DFT results

Within r²SCAN, EuHg2 [P6/mmm] is found to have a volume per atom of 26.7 Å³ per atom. Measurements on it find a volume of 26.42 Å³/atom (diffraction). Within r2SCAN+rVV10, Na₃TlBr₆ (sodium thallium bromide) [No. 14] is found to have a volume per atom of 28.2 Å³ per atom. defect chalcopyrite HgGa₂Te₄ [No. 82] was studied in r2SCAN+rVV10, where its volume per atom equals 31.8 Å³ per atom. MgNiF4 [I41md] was studied in r2SCAN+U, where its volume per atom equals 11.0 Å³ per atom. Au₄SnP₁₀ (gold tin phosphide) [No. 160] was studied in r²SCAN, where its volume per atom equals 19.6 Å³ per atom. PbFCl-type CaClF was studied in r²SCAN, where its volume per atom equals 17.1 Å³ per atom. Experiment gives it a volume of 17.23 Å³/atom (diffraction). SrY₂F₈ (strontium yttrium fluoride) [No. 12] was studied in r²SCAN, where its volume per atom equals 13.2 Å³ per atom. Within r2SCAN+U, Dy₂Co(SO₄)₂(TeO₃)₂ [No. 2] is found to have a volume per atom of 13.6 Å³ per atom. Within r²SCAN, BaPd₂P₂ (barium palladium phosphide) [No. 123] is found to have a volume per atom of 20.9 Å³ per atom. SrRh2P2 [I4/mmm] was studied in r²SCAN, where its volume per atom equals 18.4 Å³ per atom. Within r²SCAN, La₂HfO₅ (lanthanum hafnium oxide) [No. 62] is found to have a volume per atom of 15.5 Å³ per atom. Within r2SCAN+rVV10, AgBiSeS [No. 186] is found to have a volume per atom of 25.8 Å³ per atom. Within r²SCAN, Li₅AlS₄ (lithium aluminum sulfide) [No. 11] is found to have a volume per atom of 16.6 Å³ per atom. Within r2SCAN+rVV10, RuOCl₂ [No. 71] is found to have a volume per atom of 18.2 Å³ per atom. Ca(AsF₆)₂ [No. 115] was studied in r2SCAN+rVV10, where its volume per atom equals 13.9 Å³ per atom. Ag₂AlBO₄ [No. 82] was studied in r²SCAN, where its volume per atom equals 10.9 Å³ per atom.